Computed values

In the lab, PdIn (Pm-3m) shows a formation enthalpy of -122.8 kJ/mol, or -0.6364 eV/atom (powder, 320 K, liquid-tin solution calorimetry). Calculations on CsCl-type PdIn with PBE+D3 yield an E_form of -0.53 eV/atom.
Experimentally, SrCu2O2 (I41/amd) has a = 5.48, c = 9.82 Å. With LAK, we obtain for SrCu2O2 [I41/amd, tetragonal] an a of 5.562 Å and a length of lattice vector c of 9.910 Å.
When FeGe (P213) is measured, the Debye temperature is 390 K (cubic B20, single crystal, calorimetric, low-temperature specific heat). With r²SCAN+D4, we obtain for cubic iron germanide a longitudinal sound speed of 5.29 km s⁻¹, a shear-wave speed of 3.11 km s⁻¹ and a θD of 439 K.
Calculations on Pt2B [P63/mmc, hexagonal] with DFT-HSE06 yield a volume of 12.7 Å³ per atom.